DFT results

With TPSS, we obtain for LaB6 [Pm-3m, no. 221] (keeping the GdB6 lattice) a density of states within about 0.2 eV of the Fermi level of 0.120 states/eV per atom. Calculations on CuPt-ordered In0.5Ga0.5As with HSEsol yield a calculated band gap of 0.39 eV. Experimentally, In0.5Ga0.5As (alloy, F-43m) has a band gap of 0.75 eV. Calculations on YCo12B6 [R-3m] with PBE yield a largest spin moment on one atom of 0.910 μB. Measurements on it find an ordered moment of 0.44 μB (for Co, mean over Co sites). With PET-MAD-S 1.6 (machine-learned potential), we obtain for ordered Hf0.25Zr0.5Ti0.25O2 [I-42m, no. 121] (+0.8% uniaxial strain parallel to [001]) a volume of 11.1 Å³ per atom.